## tetragonal Tl2CdGeSe4 (space group I-42m, no. 121)
r²SCAN+rVV10 results
net spin moment: 0.00 Bohr magnetons per atom

## orthorhombic Hf3B4(001) slab (space group Immm, no. 71)
r2SCAN results
vacuum work function: 3.86 eV

## Al31Bi (space group Pm-3m)
r2SCAN results
volume: 16.6 Å^3/atom

## ThGeO4 (space group I41/a)
HSE06 results
calculated minimum direct energy gap: 6.12 eV
bandgap calculated with spin–orbit coupling (SOC): 6.08 eV

## double perovskite lanthanum magnesium titanate
r²SCANh results
formation energy from the elements: -3.60 eV/atom

## monoclinic FeTi4S8 (space group C2/m, no. 12)
r2SCAN results
maximum atomic magnetic moment μ_max: 3.16 μB
magnetization: 0.12 T
spin polarization ratio at the Fermi energy (absolute value): 54 %
energy change from FM to the most stable non-FM ordering: 6 meV per magnetic atom

## monoclinic Cu6Zn3Sn3Se4S8 (space group Cm, no. 8)
r2SCAN results
net spin moment: 0.00 Bohr magnetons per atom

## rhombohedral SrPbS2 (space group R-3m, no. 166)
r2SCAN results
bulk modulus B: 55 GPa

## γ′-Ni3Ga
r2SCAN results
net spin moment: 0.24 Bohr magnetons per atom
experimental value: Ni3Ga (Pm-3m): saturation moment per atom = 0.029 μB (doped with 0.1 at.% Fe; printed per Fe atom, magnetization)

## orthorhombic La3AuN (space group Pnma, no. 62)
r2SCAN results
bulk modulus B: 75 GPa

## hexagonal VAs (vanadium arsenide) (space group P63/mmc, no. 194), (010) surface
r²SCAN+rVV10 results
vacuum work function: 5.09 eV

## Cd2SnGeP4 (space group I-4)
G0W0 with spin-orbit coupling results
calculated E_gap: 1.36 eV

## orthorhombic YCuIn2 (space group Cmcm, no. 63)
r²SCAN+rVV10 results
formation energy from the elements: -0.45 eV/atom

## monoclinic FeTaNb2Se10 (space group Pm, no. 6)
r²SCAN+rVV10 results
volume: 22.1 Å^3/atom

## monoclinic ordered AgGaSe1.5S0.5 (space group C2, no. 5), elements: metals
r2SCAN results
lowest antisite pair formation energy: 1.47 eV

## DySe2 (space group P4/nmm), (111) surface
r²SCAN+rVV10 results
vacuum work function: 4.72 eV

## trigonal Ti2WO6(111) slab (space group P-31m, no. 162)
r²SCAN+U+rVV10 results
surface energy γ: 1.35 J/m2

## triclinic Pb7Ni8TiI8O48 (space group P1, no. 1)
HSE06 results
volume: 13.3 Å^3/atom

## orthorhombic V6SiC4 (space group Cmcm, no. 63)
r2SCAN results
volume: 10.2 Å^3/atom

## orthorhombic yttrium tungstate
HSE06 results
volume: 21.2 Å^3/atom

## monoclinic Sr5CaO6 (space group C2/m, no. 12)
the study of doping limits (r²SCAN, against HSE06's band edges) results
depth of the n-type pinning level below the bottom of the conduction band: -0.20 eV
p-type doping limit above the VBM: 0.20 eV
minimum of the electron and hole doping limits: -0.20 eV

## rhombohedral Li16Mn7HfTe8O48 (space group R3, no. 146)
r²SCAN+U results
volume: 9.6 Å^3/atom

## orthorhombic ZnBe2S3 (space group Fdd2, no. 43)
a hybrid's calculation of manganese's light (HSE06 ΔSCF on r²SCAN+U's structure, scaled to measurement) results
emission energy Eem of Mn²⁺: 2.015 eV

## monoclinic Ni3TeSe (space group P21/m, no. 11)
r²SCAN+rVV10 results
shear modulus μ: 42 GPa
Young's modulus E: 111 GPa